DFT results

zinc-blende cadmium selenide(110) surface, 4.3 Å film by BLYP+D3(BJ) → calculated Eg (direct) 1.959 eV [observed: bulk CdSe (sphalerite, F-43m): band gap 1.7 eV (300 K, direct)]
Bi2 Se1 Te2 [R-3m], two-dimensional (2D) nanosheet, 3 layers by HSE06@PBE → calculated Eg (direct) 0.606 eV [observed: bulk Bi2 Se1 Te2 (kawazulite, rhombohedral tetradymite-type, R-3m): band gap 0.3 eV (single crystal, 295 K, infrared reflectance with Kramers-Kronig analysis)]
Cd1 O4 Zn3 [P3m1] by HSEsol → calculated Eg (direct) 1.586 eV [observed: Cd1 O4 Zn3 (alloy, P63mc): band gap 2.46 eV (film, near-band-edge luminescence)]
rock-salt PbSe [Fm-3m], (001) surface, 18.3 Å film by DFT (LDA) → calculated Eg (direct) 0.670 eV [observed: bulk PbSe (rocksalt, Fm-3m): smallest direct gap 0.29 eV (300 K)]
wolframite-type ScTaO4 [P2/c] by HSEsol → calculated Eg (direct) 5.688 eV
cubic dicalcium silicide by HSE06@PBE → calculated Eg (direct) 1.176 eV [observed: Ca2Si (Pnma): band gap 0.9 eV (298 K, from conductivity slope or optical absorption edge, not stated which)]
NaSbTe2 [R-3m], (11-20) surface, 10.9 Å film by DFT (PBEsol) → calculated Eg (direct) 0.534 eV [observed: bulk NaSbTe2 (alloy, Fm-3m): band gap 0.47 eV]
ilmenite-type ZnSnO3 [R-3], (10-11) surface, 8.9 Å film by PBE+D3(BJ) → calculated Eg (direct) 1.236 eV [observed: bulk ZnSnO3 (R-3): band gap 3.7 eV (powder, optical absorption)]
ilmenite-type zinc metagermanate by HSE06@PBE → calculated Eg (direct) 4.474 eV
Si5 Sn1(11-20) surface [P3m1], 6.0 Å film, hydrogen-capped by hybrid DFT (HSE06) → calculated Eg (direct) 2.140 eV
wurtzite AlN [P63mc], (11-20) surface, 9.4 Å film by r2SCAN+D4 → calculated Eg (direct) 3.596 eV [observed: bulk AlN (adamantine, P63mc): band gap 6.2 eV (300 K)]
Li1 O2 Sb1 [P4mm], two-dimensional (2D) nanosheet, 2 layers by HSE06@PBE → calculated Eg (direct) 3.242 eV
α-tin monoxide, two-dimensional (2D) nanosheet, 1 layer by PBE+D3 → calculated Eg (direct) 3.212 eV [observed: bulk SnO (P4/nmm): smallest direct gap 2.5 eV]
Ga1 N3 Sc2(10-10) surface [P-3m1], 10.8 Å film by LAK → calculated Eg (direct) 1.509 eV
SnSi2Ge3 [Imm2], (010) surface, 6.1 Å film, hydrogen-capped by DFT (PBE) → calculated Eg (direct) 1.043 eV
Br1 La1 Se1(010) surface [Pnma], 9.0 Å film by HSE06@PBE → calculated Eg (direct) 3.401 eV
Y2Si3N4O3 melilite by WC → calculated Eg (direct) 3.394 eV
S4 Te1 Zn5(100) surface [I-4m2], 3.9 Å film by hybrid DFT (HSE06) (remark: doubtful: the cells may differ in a second way, such as a distortion that only some of them made, so their differences needn't come from the stated change) → calculated Eg (direct) 2.751 eV
Ga2Al3Sb4As [R3m], (11-20) surface, 6.5 Å film by PBEsol+D3(BJ) (remark: doubtful: the gap is so narrow that the bands may be crossed or inverted) → calculated Eg (direct) 0.252 eV
zinc-blende aluminum arsenide(110) surface [F-43m], 14.1 Å film by HSEsol → calculated Eg (direct) 2.038 eV [observed: bulk AlAs (F-43m): smallest direct gap 3.13 eV (Gamma-Gamma)]
tetragonal strontium magnesium tungstate by HSE06@PBE → calculated Eg (direct) 4.824 eV [observed: optical gap 3.6 eV (at room temperature, from the onset of optical absorption)]
cubic silver(I) oxide(111) surface, 5.6 Å film by DFT (r2SCAN) → calculated Eg (direct) 0.836 eV [observed: bulk Ag2O (Pn-3m): band gap 1.2 eV (300 K)]
Al2 As3 In2 P1(010) surface [Cm], 10.3 Å film by PBE0@PBE → calculated Eg (direct) 2.505 eV
antimony sulfide (Sb2S3) [Pnma] by hybrid DFT (HSE06) → calculated Eg (direct) 1.725 eV [observed: smallest direct gap 1.72 eV (single crystal, optical absorption)]